First-principles data

Task: estimate the PBEsol result for BaSrLaRuO6 (space group R3, rhombohedral) (+1.5% [11-20] uniaxial strain) (remark: not the ground state).
Answer: volume per atom 15.0 Å³/atom

Task: estimate the N12 result for YScAlN3 (space group P3m1) (-0.8% uniaxial strain along [1-100]).
Answer: volume per atom 11.0 Å³/atom

Q: What does MACE-MPA-0+D3(BJ) (machine-learned potential) give for In2Al5As6Sb (space group R3m, rhombohedral) ((0001)-plane biaxial strain: -1.5%)?
A: The volume per atom is 24.4 Å³/atom.

Q: What does r2SCAN+rVV10 give for HfS2 (hafnium disulfide) (space group P63mc, hexagonal)?
A: The volume per atom is 22.6 Å³/atom.

Task: estimate the optB86b-vdW result for Sn2PtS3Te3 (space group P3m1, trigonal).
Answer: volume per atom 24.9 Å³/atom

Experimentally, Mg2SiO4 (Pnma) at ambient pressure has a volume of 10.34 Å³/atom (diffraction).
Q: What does r2SCAN+D3(BJ) give for Mg2SiO4 (space group Cmc21) (at 5 GPa)?
A: The volume per atom is 8.4 Å³/atom.

Task: estimate the r2SCAN+rVV10 result for AlSiTe (space group R-3m, rhombohedral).
Answer: volume per atom 27.2 Å³/atom

Experiment gives KB2SbO6 (Cc) a volume of 12.15 Å³/atom (293 K, diffraction).
Task: estimate the SevenNet-l3i5 (machine-learned potential) result for KB2SbO6 (space group R-3, rhombohedral).
Answer: volume per atom 13.0 Å³/atom

Q: What does LDA give for In5N2PAs2 (space group R3m, rhombohedral)?
A: The volume per atom is 21.7 Å³/atom.

Q: What does rVV10 give for PH2F3 (space group Cmcm) (remark: doubtful: two programs disagree under rVV10)?
A: The volume per atom is 11.2 Å³/atom.

Q: What does MS1 give for Nb7Cr (space group Cmmm)?
A: The volume per atom is 17.0 Å³/atom.

Task: estimate the optB88-vdW result for Li2PbF6 (space group P-31m).
Answer: volume per atom 11.6 Å³/atom